Calculated properties

* CuAu [I4₁/amd]: r2SCAN mean atomic volume 14.6 Å^3/atom; vs experiment: CuAu (P4/mmm): volume = 14.39 Å³/atom (diffraction)
* ordered Sn₀.₅Ge₀.₁Si₀.₄ [Imm2]: HSE06 harmonic mean of the directional hole effective masses 0.114 mₑ